CoCu6Al3 (P3m1), Li substituting for Cu (site 5 of 6), 16.7% Li | r²SCAN | cell parameter a 2.670 Å | length of lattice vector c 20.75 Å | average bond length at the dopant site (12 nearest neighbors) 2.690 Å | ΔV/V (per-atom volumes) 2.662 %
In2Si2O7 (C2/m), Na substituting for In, 1 in 6 | r²SCAN | cell parameter a 6.651 Å | unit cell dimension b 8.761 Å | length of lattice vector c 4.738 Å | average bond length at the dopant site (6 nearest neighbors) 2.404 Å | ΔV/V (per-atom volumes) 1.863 %
tetragonal Y2GeMoO8 (I-4) | HSE | cell parameter a 5.084 Å | length of lattice vector c 11.04 Å
TlFeSe2 (C2/m) | r²SCAN (remark: not the ground state; doubtful) | cell parameter a 12.02 Å | unit cell dimension b 5.251 Å | length of lattice vector c 7.061 Å | calculated density 7.081 g/cc | mean distance to the closest neighbouring atom 2.464 Å | lattice parameter β (conventional cell) 118.3 deg [experiment: a = 11.968, b = 5.48, c = 7.095 Å (powder X-ray diffraction, on the paper's own axes)]
PdSO4 (C2/c) | GGA-PBEsol | cell parameter a 7.286 Å | unit cell dimension b 6.414 Å | length of lattice vector c 7.585 Å [experiment: a = 7.84, b = 5.18, c = 7.91 Å (on the paper's own axes)]
trigonal V10Ga6C (P-31m), molybdenum on the vanadium site (Mo_V) (site 1 of 3), 1-in-20 replacement | r²SCAN | cell parameter a 7.310 Å | length of lattice vector c 4.883 Å | average bond length at the dopant site (8 nearest neighbors) 2.552 Å | ΔV/V (per-atom volumes) 0.771 %
tetragonal BaCu2GaSe4 (I-42m) | r²SCAN | cell parameter a 6.747 Å | length of lattice vector c 8.486 Å
Cu2ZnSnS4 (I-4), Se substituting for Zn, 1 in 4 | r²SCAN | cell parameter a 5.446 Å | length of lattice vector c 10.91 Å | average bond length at the dopant site (4 nearest neighbors) 2.617 Å | ΔV/V (per-atom volumes) 1.979 %
trigonal Ge2As2Te5 (P-3m1) | r²SCAN+rVV10 | cell parameter a 4.109 Å | length of lattice vector c 16.87 Å [experiment: a = 4.084, c = 17.01 Å (trigonal)]
MgZr6Sn (P-6m2), Pb substituting for Sn, 1 in 6 | r²SCAN | cell parameter a 6.333 Å | length of lattice vector c 5.176 Å | average bond length at the dopant site (12 nearest neighbors) 3.175 Å | ΔV/V (per-atom volumes) 0.274 %
orthorhombic VFeIrPt (Pmmm), osmium on the iron site (Os_Fe), 1-in-8 replacement | r²SCAN (remark: doubtful) | cell parameter a 3.727 Å | unit cell dimension b 3.822 Å | length of lattice vector c 3.880 Å | average bond length at the dopant site (12 nearest neighbors) 2.695 Å | ΔV/V (per-atom volumes) 0.460 %
CaRhBi (Pnma) | r²SCAN | cell parameter a 7.405 Å | unit cell dimension b 4.708 Å | length of lattice vector c 7.953 Å | calculated density 8.433 g/cc | mean distance to the closest neighbouring atom 2.863 Å | closest atom–atom distance 2.732 Å